According to r2SCAN, CoCuNiSi3 (R3m) has a density of states within about 0.4 eV of the Fermi level of 0.441 states/eV per atom.
At the r2SCAN+rVV10 level, HfTaS2Se2 (Cm, monoclinic) shows a volume of 22.1 Å³/atom.
According to r2SCAN, B2AsP (P-4m2, tetragonal) (4/4 superlattice) has an onset of strong absorption (10 per μm) of 3.625 eV, a reflectance at 589 nm of 27.36 %, a refractive index at 589 nm of 3.193, an extinction coefficient at 589 nm of 0.002, a refractive index at 193 nm of 3.320 and an extinction coefficient at 193 nm of 4.332.
According to SG4, BaCaMg4Sb4 (Cmmm, orthorhombic) (1/1 superlattice) has a formation energy of -0.62 eV/atom.
At the rSCAN level, LiHg2InS4 (I-4, tetragonal) shows a hole mass (harmonic mean over directions) of 0.527 m_e.
At the PBEsol level, HfVSe4 (P-3m1, trigonal) shows a net magnetic moment of 0.18 μB/atom.
In the lab, ZnSe (F-43m) shows a volume of 22.76 Å³/atom (diffraction). At the PBEsol+D3(BJ) level, zinc-blende ZnSe (F-43m) shows a volume of 21.6 Å³/atom.
At the r2SCAN+D3(BJ) level, a freestanding sheet of Ti2PSe2 (bilayer, one layer rotated by 180°, Se directly above P) shows a lattice constant a of 3.502 Å, a mean distance to the nearest neighbour of 2.501 Å, a height between the outermost atoms of 14.95 Å and a spacing of the two layers' centres of 8.999 Å.
At the PBEsol level, MoWCr2Ni2 (Pmma, orthorhombic) (2/2 superlattice) shows a volume of 12.2 Å³/atom.
At the r2SCAN level, YNiCuZn (R3m) shows a lattice constant a of 4.160 Å, a lattice constant c of 13.52 Å, a density of 6.797 g/cm³, a mean distance to the nearest neighbour of 2.521 Å and a mean distance from Zn to its 6 nearest neighbours of 2.454 Å.
When Ti2Cu3 (I4/mmm) is measured, the volume is 13.77 Å³/atom (diffraction). According to EAM (force field), Ti2Cu3 (I4/mmm, tetragonal) has a volume of 14.2 Å³/atom.
According to r2SCAN, SnPbTe2 (P-6m2, hexagonal) (2/2 superlattice) has a density of states within about 0.4 eV of the Fermi level of 0.126 states/eV per atom.
According to TASK, a freestanding sheet of PbAt2 (two monolayers stacked with a 180° twist, astatine above astatine) has an electron affinity of 2.88 eV.
At the r2SCAN level, GeSc2S2Te2 (Imm2, orthorhombic) shows a lattice constant a of 5.488 Å, a lattice constant b of 5.746 Å, a lattice constant c of 11.18 Å, a density of 4.541 g/cm³, a mean distance to the nearest neighbour of 2.578 Å and a mean distance from Sc to its 6 nearest neighbours of 2.783 Å.
At the r2SCAN level, MgCdAt4 (I-4) (3 + 3 superlattice) shows a calculated band gap of 2.37 eV.
At the SG4 level, Cu3Ag3In2 (R-3m) (1 + 1 superlattice) shows a volume of 15.8 Å³/atom.